1. PtS₂ in No. 166, two-dimensional crystal, 1 ML: evGW0@r²SCAN theoretical minimum vertical band gap 3.646 eV
2. TaNi₂ in No. 69: PBEsol volume per atom 12.8 Å3/atom; vs experiment: TaNi2 (I4/mmm): volume 13.23 Å³/atom (diffraction)
3. Y₃MnAl₃Si₂(101̄0) surface in No. 189, 11.8 Å slab: HSE03 (remark: not the ground state) D(E) averaged from about 0.2 eV below to about 0.2 eV above EF 0.375 states/eV per atom, degree of spin polarisation around EF -30.05 %, maximum local spin moment 3.648 μB
4. BaSr4Ca8 in C2/m, (110) surface, 10.3 Å film: r²SCAN E_vac − EF 2.65 eV
5. BaPdSi in No. 198, Ge_Si, substitution level 1/8: PBEsol D(E) averaged from about 0.4 eV below to about 0.4 eV above EF 0.344 states/eV per atom
6. Na₄BeAlSi₄O₁₂Cl in No. 82, neutral Vac_Si, periodic cell with 46 atoms: r²SCAN mean outward displacement of first-shell atoms from the defect site 0.163 Å, largest host-atom relaxation distance 0.383 Å
7. NaLuSeS in No. 10: HSE06 E_mix (ref. NaLuSe₂ and NaLuS₂, both R3̄m) 11.04 meV per atom
8. Ba₄Ir₃RhSb₄F₄ in No. 121: r²SCAN formation energy per atom -1.99 eV per atom
9. Heusler TiCo₂Al, Hf_Co, substitution level 1/16: r²SCAN (remark: doubtful) D(E) averaged from about 0.4 eV below to about 0.4 eV above EF 0.367 states/eV per atom, degree of spin polarisation around EF 63.85 %, net spin magnetisation per cell 9 μB, maximum local spin moment 1.158 μB
10. GeSi₃(1 0 0) surface in No. 115, H-passivated thin film, t = 5.8 Å: PBEsol valence band maximum below the vacuum level 4.74 eV
11. TiVMo₂O₆ in No. 146, Nb_Ti, substitution level 1/4: r²SCAN+rVV10 (remark: doubtful: the cells may differ in a second way, such as a distortion that only some of them made, so their differences needn't come from the stated change) D(E) averaged from about 0.4 eV below to about 0.4 eV above EF 0.188 states/eV per atom, degree of spin polarisation around EF -2.19 %
12. Ca₂YAu₃ in No. 65, neutral Au_Y, 24 atoms per supercell, pure elements as reference: MS-B86bl (remark: doubtful: it includes the strain energy of another functional's geometry) defect formation energy 0.79 eV